r²SCAN+U run on F4ORhV (#14) (remark: the magnetic order is undecided) finished: largest atomic moment = 1.54 μB, magnetisation = 0.28 T, size of the spin polarisation at Fermi level = 1 %, lead of parallel spins over the best other order = 0.0 meV per magnetic atom
r²SCAN+U+rVV10 run on CrO6Sn2 (#60) (remark: the magnetic order is undecided) finished: largest atomic moment = 1.73 μB, magnetisation = 0.24 T, lead of parallel spins over the best other order = 1 meV per magnetic atom
r2SCAN run on C2GdW (#62) (remark: the magnetic order is undecided) finished: largest atomic moment = 6.92 μB, magnetisation = 0.00 T, size of the spin polarisation at Fermi level = 0.00 %, lead of parallel spins over the best other order = -7 meV per magnetic atom
r2SCAN run on CuFeO5Sc2 (#187) finished: largest atomic moment = 3.63 μB, magnetisation = 0.00 T, lead of parallel spins over the best other order = -322 meV per magnetic atom
r2SCAN run on O2PtZn (#187) (remark: the magnetic order is undecided) finished: largest atomic moment = 0.23 μB, magnetisation = 0.00 T, size of the spin polarisation at Fermi level = 0.00 %, lead of parallel spins over the best other order = -4 meV per magnetic atom
r2SCAN run on Cu2O6Ru (#2) finished: largest atomic moment = 0.99 μB, magnetisation = 0.00 T, size of the spin polarisation at Fermi level = 0.00 %
r²SCAN+U run on Cs2FeNiO4 (#4) finished: largest atomic moment = 3.63 μB, magnetisation = 0.00 T, lead of parallel spins over the best other order = -357 meV per magnetic atom
r²SCAN+rVV10 run on CoS4ScV (#8) finished: largest atomic moment = 2.21 μB, lead of parallel spins over the best other order = -114 meV per magnetic atom
r²SCAN+rVV10 run on CoTe5Ti2 (#12) (remark: the magnetic order is undecided) finished: largest atomic moment = 1.22 μB, magnetisation = 0.03 T, size of the spin polarisation at Fermi level = 7 %, lead of parallel spins over the best other order = 0.0 meV per magnetic atom
r²SCAN+U run on Ba2Ni2O5 (R32) finished: largest atomic moment = 1.81 μB, magnetisation = 0.00 T, lead of parallel spins over the best other order = -92.5 meV per magnetic atom
r²SCAN+rVV10 run on Ni2GaAlS5 (P3m1) finished: largest atomic moment = 1.33 μB, magnetisation = 0.00 T, lead of parallel spins over the best other order = -158 meV per magnetic atom
r2SCAN run on Fe4LuMgSi4 (#123) finished: largest atomic moment = 2.34 μB, magnetisation = 0.71 T, size of the spin polarisation at Fermi level = 37 %, lead of parallel spins over the best other order = 11 meV per magnetic atom
r2SCAN run on As2Fe6Si (#189) finished: largest atomic moment = 2.81 μB, magnetisation = 1.44 T, size of the spin polarisation at Fermi level = 39 %, lead of parallel spins over the best other order = 4 meV per magnetic atom
r2SCAN run on Ca3Co13C2 (P6/mmm) (remark: the magnetic order is undecided) finished: largest atomic moment = 2.06 μB, magnetisation = 0.96 T, size of the spin polarisation at Fermi level = 64 %, lead of parallel spins over the best other order = 1 meV per magnetic atom
r²SCAN+U run on F4FeLi2 (#14) finished: largest atomic moment = 3.46 μB, magnetisation = 0.00 T, lead of parallel spins over the best other order = -9 meV per magnetic atom
r²SCAN+U run on GaO3V (#148) finished: largest atomic moment = 1.50 μB, magnetisation = 0.00 T, lead of parallel spins over the best other order = -18 meV per magnetic atom
PBEsol run on Fe5Ni5Si6 (#38) finished: largest atomic moment = 1.73 μB, magnetisation = 0.00 T, size of the spin polarisation at Fermi level = 0.00 %, lead of parallel spins over the best other order = -33 meV per magnetic atom
r2SCAN run on Cr4S5 (#63) finished: largest atomic moment = 3.40 μB, magnetisation = 1.08 T, size of the spin polarisation at Fermi level = 97 %, lead of parallel spins over the best other order = 16 meV per magnetic atom
r2SCAN run on BCoPd4 (#12) finished: largest atomic moment = 1.65 μB, magnetisation = 0.00 T, size of the spin polarisation at Fermi level = 0.00 %, lead of parallel spins over the best other order = -5 meV per magnetic atom
r2SCAN run on Hg5NiPd6 (#123) finished: largest atomic moment = 0.85 μB, magnetisation = 0.04 T, size of the spin polarisation at Fermi level = 14 %, lead of parallel spins over the best other order = 63 meV per magnetic atom
r2SCAN run on O5RhSr2 (#33) finished: largest atomic moment = 1.15 μB, magnetisation = 0.00 T, lead of parallel spins over the best other order = -6 meV per magnetic atom
r²SCAN+U run on Cu2NiO3 (Pmmn) finished: largest atomic moment = 1.65 μB, magnetisation = 0.00 T, lead of parallel spins over the best other order = -107 meV per magnetic atom
r²SCAN+rVV10 run on AsIn2Se6V (#7) (remark: the magnetic order is undecided) finished: largest atomic moment = 2.03 μB, magnetisation = 0.09 T, lead of parallel spins over the best other order = 1 meV per magnetic atom
r²SCAN+U run on Fe21Al9O40 (C2) finished: largest atomic moment = 4.00 μB, magnetisation = 1.38 T, lead of parallel spins over the best other order = -31 meV per magnetic atom
r²SCAN+U run on FeLiMn4O12W2 (#1) finished: largest atomic moment = 4.13 μB, magnetisation = 0.52 T, lead of parallel spins over the best other order = -72 meV per magnetic atom
r2SCAN run on AsBaMn (#129) finished: largest atomic moment = 3.90 μB, magnetisation = 0.00 T, size of the spin polarisation at Fermi level = 0.00 %, lead of parallel spins over the best other order = -212 meV per magnetic atom
r²SCAN+U run on Mn2O3 (Pbca) finished: largest atomic moment = 3.43 μB, magnetisation = 1.76 T, lead of parallel spins over the best other order = 10 meV per magnetic atom; vs lab value: ordered moment 4.2 μB (for Mn, 2 K, neutron powder diffraction)
r2SCAN run on Ba2Ge2Sr (#127) finished: largest atomic moment = 0.05 μB, magnetisation = 0.00 T, size of the spin polarisation at Fermi level = 0.00 %, lead of parallel spins over the best other order = -9 meV per magnetic atom
r2SCAN run on K5N3Si (#11) (remark: the magnetic order is undecided) finished: largest atomic moment = 0.18 μB, lead of parallel spins over the best other order = -3 meV per magnetic atom
HSE06 run on Al3Ba2La4O18Ti2W (#1) (remark: the magnetic order is undecided) finished: largest atomic moment = 0.94 μB, magnetisation = 0.00 T, lead of parallel spins over the best other order = -69 meV per magnetic atom
r²SCAN+U run on Na2Mn(SeO4)2·2H2O (#14) finished: largest atomic moment = 4.27 μB, magnetisation = 0.00 T, lead of parallel spins over the best other order = -3 meV per magnetic atom
r²SCAN+rVV10 run on Cr3TeSe2 (R-3m) (remark: the magnetic order is undecided) finished: largest atomic moment = 3.75 μB, magnetisation = 1.15 T, size of the spin polarisation at Fermi level = 100 %, lead of parallel spins over the best other order = 2 meV per magnetic atom